orthorhombic Sb2Se3 [Fdd2] / DFT-PBEsol / volume per atom: 27.9 Å^3/atom [observed: Sb2Se3 (Pnma): volume 27.09 Å³/atom (diffraction)]
monoclinic ordered HfS1.5Se0.5 [Pm] / r2SCAN+D3(BJ) / volume per atom: 23.1 Å^3/atom
rhombohedral ordered Cd0.25Zn0.75O [R3m] / DFT (r2SCAN) / volume per atom: 12.8 Å^3/atom
γ-H4NBr [P4/nmm] / rVV10 / volume per atom: 11.1 Å^3/atom [observed: volume 11.70 Å³/atom (diffraction)]
trigonal ordered ZnS0.8Te0.2 [P3m1], [1-100] axis strained uniaxially by -2% / DFT (r2SCAN) / volume per atom: 21.1 Å^3/atom
rhombohedral ZnHg6S2Se5 [R3m] / Stillinger-Weber (force field) / volume per atom: 26.4 Å^3/atom
monoclinic In2Tl3Cl2Br3 [Cm], under biaxial strain of +2.4% in the (001) plane / DFT (LDA) / volume per atom: 32.0 Å^3/atom
BaMgAu [P-6m2] / BLYP / volume per atom: 33.1 Å^3/atom